Be3ZnSe4 (P-43m) / HSE06+D3(BJ) / calculated E_g 3.6 eV
MoSSe (No. 164) / GW (G₀W₀@LDA) (remark: doubtful) / calculated E_g 1.1 eV; vs expt.: MoSSe (Janus 1H monolayer, P3m1): optical gap = 1.75 eV (monolayer, 77 K, photoluminescence)
Pt3Ni4 (No. 12), collinear AFM, moments changing sign from one (010) plane to the next / r2SCAN meta-GGA / calculated E_g 0.0 eV
WMoGeSi3 (No. 8), (001)-plane biaxial strain: +2% / revPBE / calculated E_g 0.0 eV
Tl3GeF7 (No. 127), +1.6% biaxial strain in (001), no Poisson relaxation / SCAN / calculated E_g 3.9 eV
LiBiI4 (No. 74), +1% biaxial strain in (001), no Poisson relaxation / DFT (PBE) / calculated E_g 1.7 eV
PtCu2Al (No. 10) / DFT (PBEsol) / calculated E_g 0.0 eV
LaTe (No. 225), keeping the LaSe lattice / r2SCAN meta-GGA / calculated E_g 0.0 eV; vs expt.: unstrained LaTe (NaCl type, Fm-3m): band gap = 0 eV (a metal, no gap)
MgS2 (R-3m), started as C2/m / GW (G₀W₀@PBE) / calculated E_g 2.3 eV
GeS (R3m), +1.5% biaxial strain in the (0001) plane / AM05 / calculated E_g 0.3 eV; vs expt.: unstrained GeS (orthorhombic, Pnma): band gap = 1.8 eV
orthorhombic-I HfO2 (No. 61) / DFT-LDA / calculated E_g 3.8 eV; vs expt.: HfO2 (phase not stated): band gap = 6.0 eV
Sn2GeSiO8 (No. 47) / revPBE / calculated E_g 1.2 eV
AuScCl4 (No. 12) / PBE+D3(BJ) / calculated E_g 1.1 eV
ScZnAlO4 (R3m), +1% biaxial strain in the (0001) plane / DFT (PBE) / calculated E_g 3.2 eV
Cu2CdSnTe4 (I-42m), +1.2% biaxial strain in the (001) plane / DFT (PBEsol) / calculated E_g 0.0 eV
TiRuO4 (No. 113), (100)-plane biaxial strain: +0.5% / DFT-LDA / calculated E_g 0.0 eV